HSE06 predicts that the (010) surface of Be2HgZnSe4 (Cm) (3.9 Å film) has a surface energy of 0.16 J m-2.
r2SCAN predicts that a neutral Cu-on-Mo antisite defect (next to 9 Al and 3 Cu) in Al9CuMo2 (P312) (periodic cell with 36 atoms) has an average outward relaxation of the first-neighbor shell around the defect of -0.008 Å and a displacement d_max of the most displaced host atom of 0.111 Å.
HSE06 predicts that Cu3AgCd2Si2S4Te4 (C2) has a formation energy of -0.41 eV/atom.
r2SCAN predicts that Ba3Ag3Al2CdGe6 (F222) has a theoretical density of 6.429 g/cm3, an average nearest-neighbour interatomic distance of 2.806 Å, an a-axis length of 6.453 Å, a cell length b of 11.01 Å, a length of lattice vector c of 19.45 Å and a mean interatomic distance between aluminum and its 4 nearest neighbouring atoms of 2.665 Å.
LDA predicts that Zr2HfSe3Te2S (Cm) (remark: doubtful: it includes the strain energy of another functional's geometry) has a ΔH_mix relative to HfZr2Se3Te3 (Cm) and HfZr2Se3S3 (Cm) of 9.562 meV/atom.
r2SCAN gives the (100) GaIn4As2Sb3 surface (I-4m2) (4.4-Å-thick slab) an ionization potential (IP) of 4.85 eV.
r2SCAN gives neutral interstitial Au in Sn6CuAu2Ni3 (P-31m) (periodic cell with 36 atoms) a displacement d_max of the most displaced host atom of 2.613 Å.
r2SCAN gives a (100) film of CuAuRb2Te2 (roughly 8 angstroms thick, using the ordered phase's crystallographic axes) a spectral absorptance of the suspended film at a wavelength of 193 nm of 7.966 %.
PET-MAD-S 1.6 (machine-learned potential) predicts that Ga2TiV2 (P4/mbm) has a G_H of 96.59 GPa, an isotropic Young's modulus in the Voigt–Reuss–Hill (VRH) scheme of 237.6 GPa, a c11 of 271.7 GPa, a c12 of 64.08 GPa, a c13 of 109.9 GPa and a c33 of 209.6 GPa.
PBEsol predicts that the (001) VWO4 surface (P-42_1m) (11.1-Å-thick slab) (remark: doubtful: the cell isn't fully relaxed) has a theoretical energy gap of 0.00 eV.
HSE06 predicts that the (100) surface of NaAcPb2S4 (I4/mmm) (11.8 Å film) has an ionization potential (IP) of 4.74 eV.
DD-PBE0 gives S substituting for O (site 1 of 3) in BaPbHf2O6 (Imm2) (1 in 18) a theoretical width of the largest electronic gap close to E_F of 4.378 eV and a theoretical ε(lowest unoccupied) − ε(highest occupied) of 4.378 eV.
HSEsol gives VAgLi2S3Se (Cm) a photon energy at which the absorption coefficient reaches 10 μm⁻¹ of 2.747 eV, a reflectivity at 589 nm of 16.49 %, a real part of the complex refractive index at 589 nm of 2.368, an optical extinction coefficient at a wavelength of 589 nm of 0.000, a real part of the complex refractive index at 193 nm of 1.431 and an optical extinction coefficient at a wavelength of 193 nm of 1.121.
PBEsol gives the (11-20) surface of Cs2NaFeH6 (P-3m1) (9.2 Å film) a maximum local spin moment of 1.006 μ_B.
PBEsol gives a neutral Nb-on-Zr antisite in Zr2NbPt9 (P4/mmm) (24-atom cell) a near-Fermi-level density of states (DOS, window half-width ≈ 0.4 eV) of 0.810 states/eV per atom.
r2SCAN gives La8P4Se2S (C2/m) a theoretical energy gap of 0.00 eV.
vdW-DF-cx predicts that ScAg3AsPO8 (Cm) (remark: doubtful) has a direction-averaged hole mass m_h (harmonic mean) of 3.661 mₑ.
PBEsol gives the (100) Ga2AgLa2 surface (P4/mbm) (7.1-Å-thick slab) a near-Fermi-level density of states (DOS, window half-width ≈ 0.2 eV) of 1.117 states/eV per atom.
r2SCAN gives the (001) PdPt2Fe3 surface (P2/m) (13.0-Å-thick slab) a workfunction of 4.91 eV.
r2SCAN predicts that the (100) MoCs2OF5 surface (I4mm) (12.9-Å-thick slab) has an electron affinity (EA) of 3.40 eV.
HSE06 predicts that AuLaS2 (Pmma) has a volume of 25.5 Å³ per atom.
LDA gives the (001) PdV surface (P4/nmm) (11.9-Å-thick slab) a workfunction of 5.00 eV.
PET-MAD-S 1.6 (machine-learned potential) predicts that a neutral Hf vacancy (site 1 of 2) in Hf3Zr2C4N (R-3m) (30-atom cell, from the pure elements) (remark: doubtful: the cell's symmetry or starting geometry may have kept it from a lower structure) has a defect formation enthalpy ΔH_f of 8.60 eV.
HSE06 gives Bi incorporated on the Sn sublattice in Mo2WSn2S10 (P1) (1 of 4 replaced) a theoretical width of the largest electronic gap close to E_F of 0.343 eV and a theoretical ε(lowest unoccupied) − ε(highest occupied) of 0.000 eV.
r²SCAN+SOC predicts that Ru3Hf5 (P4/mmm) has a near-Fermi-level density of states (DOS, window half-width ≈ 0.4 eV) of 0.690 states/eV per atom.
r²SCAN+SOC predicts that the (100) SnMgP surface (P4/nmm) (13.1-Å-thick slab) (remark: doubtful) has a near-Fermi-level density of states (DOS, window half-width ≈ 0.2 eV) of 0.267 states/eV per atom.
r²SCAN+rVV10 predicts that K2MnF6 (Fm-3m) has a maximum local spin moment of 2.567 μ_B.
PBEsol predicts that AgYLaMg (P4mm) has a lowest optical phonon frequency at Γ (imaginary shown as negative) of 78.79 cm⁻¹.
HSE06 predicts that orthorhombic CrGdO3 (remark: not the ground state) has a theoretical width of the largest electronic gap close to E_F of 3.987 eV, a theoretical ε(lowest unoccupied) − ε(highest occupied) of 3.987 eV and a maximum local spin moment of 6.933 μ_B. Experimentally, CrGdO3 (Pnma) has an optical gap of 3.21 eV (from a Tauc plot for a direct gap, at an unstated temperature, by diffuse reflectance, on a powder).
rMS-RPBEl predicts that CoSi (Pnma) has a near-Fermi-level density of states (DOS, window half-width ≈ 0.2 eV) of 0.264 states/eV per atom, a spin polarization near E_F of -1.91 % and a maximum local spin moment of 0.481 μ_B.
MACE-MPA-0 (machine-learned potential) gives Cd incorporated on the Cu sublattice in CuCs5O2Te (P4/mmm) (1 of 4 replaced) a substitutional energy of 0.77 eV.
PBEsol gives Cr incorporated on the Fe sublattice in Zn4FeZr (F-43m) (1 of 4 replaced) a near-Fermi-level density of states (DOS, window half-width ≈ 0.4 eV) of 0.364 states/eV per atom, a spin polarization near E_F of -46.34 %, a net μ_spin per cell of 2 μ_B and a maximum local spin moment of 1.297 μ_B.